Calculated properties

According to r2SCAN, ZrWCoSi2 (space group I-4m2) has a formation energy of -0.36 eV/atom.
At the r2SCAN+D3(BJ)-ATM level, LiBF4 (space group Cmcm) shows a formation energy of -3.18 eV/atom. In the lab, LiBF4 (P3121) shows a formation enthalpy of -1839 kJ/mol (298 K, reaction calorimetry).